First-principles data

Within DFT-r2SCAN, TaPbBrF6 in Cm, monoclinic is found to have a theoretical Eg of 3.76 eV.
BaPt2Bi2 in P4/nmm was studied in r2SCAN+rVV10, where its theoretical Eg equals 0.00 eV.
TiLi2TeO6 in R3, rhombohedral was studied in DFT-HSE06, where its theoretical Eg equals 4.10 eV. As measured, TiLi2TeO6 (Pnn2) has a band gap of 3.67 eV.
HfZr3OBr4 in R3m was studied in r2SCAN+rVV10, where its theoretical Eg equals 0.00 eV.